crystal & space group & system & method & volume per atom [A^3/atom] & observed \\
\hline
Cd4Hg2SSe5 & P3m1 & -0.5% uniaxial strain along [0001] & DFT-LDA & 27 & - \\
CaMgGe2Si2 & R3m & -3% uniaxial strain along [1-100] & DFT (PBEsol) & 21 & - \\
ordered Hf0.5Zr0.5O2 & P-4m2 & +2% biaxial strain in the (001) plane & PET-OMat-S (machine-learned potential) & 12 & - \\
W3Mo2 & C2/m & +0.8% biaxial strain in the (001) plane & EAM (force field) & 16 & - \\
Cu2GaAl2 & P3m1 & - & DFT (PBEsol) & 14 & - \\
Nb4BPTe2 & P-3m1 & - & DFT (PBE) & 18 & - \\
wurtzite InAs & P63mc & +2.4% biaxial strain in the (11-20) plane & DFT (PBEsol) & 29 & unstrained InAs (F-43m): volume = 27.79 Å³/atom (diffraction) \\
La3Tl & Pm-3m & - & r2SCAN meta-GGA & 33 & volume = 33.75 Å³/atom (diffraction) \\